Sr3Ca3GeO8 [C2/m] by PBEsol -> ε(0) 17.2
Ba2SiGeO6 [P21] by PBEsol -> average of the 5 shortest interatomic distances from the Si site 1.903 Å
Ca2AsSb2 [Immm] by WC -> density of states within about 0.2 eV of the Fermi energy 0.283 states/eV per atom
Li4S3OH4 [Pm] by PBEsol -> formation enthalpy -0.97 eV/atom
delafossite PtCoO2, at 15 GPa by r2SCAN -> length of lattice vector a 2.765 Å, c lattice constant 17.68 Å, D_calc 12.17 g cm⁻³, average nearest-neighbour interatomic distance 1.895 Å, minimum distance from Co to its nearest neighbors 1.869 Å, longest Co bond length in the first coordination shell 1.869 Å [observed: PtCoO2 (delafossite, R-3m) at ambient pressure: a = 2.82, c = 17.8 Å]
Cd2TiO4 [C2/m] by PBEsol -> Θ_D (elastic) 350.5 K
Hf2SnS3Se3 [P3m1], +3% biaxial strain in the (0001) plane by r2SCAN+D3(BJ) -> energy difference ΔE with respect to the unstrained lattice 19.70 meV per atom, average in-plane stress (tensile positive) 4.192 GPa
ZrTi2Te6 [P-31m] by LDA -> lowest optical-branch frequency at the BZ center (negative for an imaginary mode) 82.18 cm⁻¹
Ti3ZrC2As2 [P3m1], on the lattice of Ti3TaC2As2 by rSCAN -> density of states within about 0.2 eV of the Fermi energy 0.613 states/eV per atom
Be3ZnS3Te [R3m] by PET-MAD-S 1.6 (machine-learned potential) -> C44 42.98 GPa, polycrystalline Poisson's ratio ν (Hill average) 0.240, longitudinal sound speed in the polycrystalline material 6.179 km s⁻¹, polycrystalline shear wave velocity 3.613 km s⁻¹, Θ_D (elastic) 459.3 K
BSi2As [I-42d] by SevenNet-0 (machine-learned potential) -> C44 30.05 GPa, polycrystalline Poisson's ratio ν (Hill average) 0.359, Vickers hardness H_V from an empirical formula 3.744 GPa, longitudinal sound speed in the polycrystalline material 5.729 km s⁻¹, polycrystalline shear wave velocity 2.686 km s⁻¹, Θ_D (elastic) 349.1 K
CsGaC2S6 [R-3] by PBEsol -> calculated band gap E_g 0.68 eV
hcp Pt by SevenNet-0 (machine-learned potential) -> atomic volume 15.7 Å^3/atom [observed: Pt (Fm-3m): volume = 15.08 Å³/atom (diffraction)]
TiCr2 [Fd-3m], -0.5% uniaxial strain along [111] by SCAN -> density of states within about 0.2 eV of the Fermi energy 0.500 states/eV per atom
SiSSe [C2/m], at 1 GPa by rVV10 -> lowest optical-branch frequency at the BZ center (negative for an imaginary mode) 75.01 cm⁻¹
SiNbC2 [I4_1/amd] by r2SCAN -> density of states within about 0.2 eV of the Fermi energy 0.385 states/eV per atom